First-principles data

1. rubidium rhodium telluride RbRhTe3 in P63/mmc: r²SCAN+rVV10 atomic volume 31.0 Å^3/atom
2. Ba4MgHgP4 in Cm: r²SCAN+rVV10 atomic volume 30.2 Å^3/atom
3. palladium tin fluoride PdSnF6 in Fm-3m: r2SCAN meta-GGA atomic volume 17.6 Å^3/atom
4. Mn9O8Cl2 in P-4m2: r²SCAN+U atomic volume 15.1 Å^3/atom
5. rubidium bismuth copper chloride Rb2BiCuCl6 in Fm-3m: HSEsol atomic volume 27.4 Å^3/atom
6. Li4NiN2 in Immm: r2SCAN meta-GGA atomic volume 12.3 Å^3/atom
7. K4Cr3O6Cl7 in P-1: r2SCAN meta-GGA atomic volume 25.2 Å^3/atom
8. intermetallic TiVMn3 in P4/nmm: DFT (PBE) atomic volume 12.2 Å^3/atom
9. L21 Rh2MnSi: r2SCAN meta-GGA atomic volume 13.2 Å^3/atom
10. Cr3BO6 in Pnma: r²SCAN+U atomic volume 9.2 Å^3/atom [experiment: volume = 9.14 Å³/atom (diffraction)]
11. inverse perovskite Ba3GeO in Pnma: r2SCAN meta-GGA atomic volume 31.1 Å^3/atom
12. HfSbNS in P-1: DFT (PBE) atomic volume 23.8 Å^3/atom